DFT results

Ir2TiZn in Fm-3m, #225
functional: PET-OMAD-S (machine-learned potential)
remark: without LO-TO splitting
top zone-centre optical mode: 246 cm-1

vanadium dioxide in Fm-3m, #225
functional: AM05
average volume per atom: 8.6 Å³ per atom
observed: VO2 (P21/c): volume 9.84 Å³/atom (diffraction)

LiV8O13 in P1
functional: PBE+U
net spin moment: 0.68 Bohr magnetons per atom

CrReBa2O6 in I4/mmm, #139
functional: PBE+U
net spin moment: 0.00 Bohr magnetons per atom

MgCdSe2 in P3m1, P3m1 order with 38% unlike pairs
functional: GGA-PBEsol
remark: doubtful: it includes the strain energy of another functional's geometry
E_form: -0.86 eV/atom

Si2CGe in P-4m2, #115
functional: LAK
computed energy band gap: 0.35 eV

MoNiSi in F-43m
functional: GGA-PBE
average DOS within approximately ±0.2 eV of the Fermi level: 0.980 states/eV per atom
average band velocity magnitude at EF: 2.103 10⁵ m/s
spin polarization near the Fermi level: 21.81 %
largest on-site spin moment: 0.851 μB

Al6FeMo in C2/m, #12, under biaxial strain of +2.4% in the (100) plane
functional: GGA-PBEsol
average DOS within approximately ±0.2 eV of the Fermi level: 0.536 states/eV per atom
strain energy Es: 13.71 meV atom⁻¹
average in-plane stress (tensile positive): 6.282 GPa

1T'-molybdenum ditelluride
functional: LDA
computed energy band gap: 0.00 eV
observed: MoTe2 (P21/m): band gap 0.01 eV (film, 1 layer, Arrhenius fit of resistance near charge neutrality)

rhombohedral potassium niobate in R3m, #160
functional: GGA-PBE
mean high-frequency relative permittivity: 5.130
polarization-averaged long-wavelength refractive index: 2.265
signed birefringence (nε − nω): -0.124
observed: KNbO3 (Amm2): electronic permittivity 4.5 (single crystal, at 1060 nm, square of refractive index at 1.06 um), refractive index 2.33 (at 633 nm); KNbO3 (orthorhombic, Amm2): size of the birefringence 0.1789 (single crystal, at 532 nm)

SnPbCsI5 in Fmmm, #69
functional: LDA
remark: doubtful
electron effective mass m*: 0.33 m_0

NiPtCo6Fe6 in P4mm, #99, under 8 GPa pressure
functional: GGA-PBEsol
net spin moment: 1.97 Bohr magnetons per atom

stannite-type ZnCu2SiTe4
functional: GGA-PBEsol
average volume per atom: 26.0 Å³ per atom

WReS4 in P-6m2
functional: GGA-PBE
net spin moment: 0.10 Bohr magnetons per atom

VMo2WS8 in Imm2, #44, under biaxial strain of -1.2% in the (010) plane
functional: r2SCAN+D3(BJ)
average DOS within approximately ±0.4 eV of the Fermi level: 0.238 states/eV per atom
strain energy Es: 4.676 meV atom⁻¹
average in-plane stress (tensile positive): -3.535 GPa

rutile GeO2 in P42/mnm, +0.75% biaxial strain in the (110) plane
functional: GGA-PBE
strain energy Es: 1.917 meV atom⁻¹
average in-plane stress (tensile positive): 4.271 GPa

willemite-II silicon nitride in I-43d, #220, under biaxial strain of -2% in the (001) plane
functional: GFN1-xTB (tight binding)
average volume per atom: 10.2 Å³ per atom
observed: unstrained Si3N4 (P63/m): volume 10.39 Å³/atom (150 K, diffraction)

yttrium niobate in P-4m2, #115, under 10 GPa pressure
functional: GGA-PBEsol
remark: doubtful
electron effective mass m*: 0.57 m_0

RuHfSr2O6 in P4/mmm, #123
functional: GGA-PBE
average DOS within approximately ±0.2 eV of the Fermi level: 0.481 states/eV per atom

Al6Se5S in Cm, #8
functional: PET-OMat-S+D3(BJ) (machine-learned potential)
E_form: -0.69 eV/atom

Zr2PtCu in P4/mmm
functional: LDA
remark: doubtful
average band velocity magnitude at EF: 3.095 10⁵ m/s

TiMnY2O6 in P4/mmm, #123
functional: MACE-MPA-0 (machine-learned potential)
remark: without LO-TO splitting
top zone-centre optical mode: 694 cm-1

Pb5C3Ge2 in P3m1, #156
functional: GGA-PBEsol
ρ: 8.915 g/cm^3
average distance from each atom to its closest neighbor: 2.455 Å
a-axis length: 3.691 Å
cell length c: 19.21 Å
mean radius of the first coordination shell around the lead site: 2.462 Å

GeBi2Se2Te2 in Imm2, #44
functional: PET-MAD-S 1.6 (machine-learned potential)
E_form: -0.17 eV/atom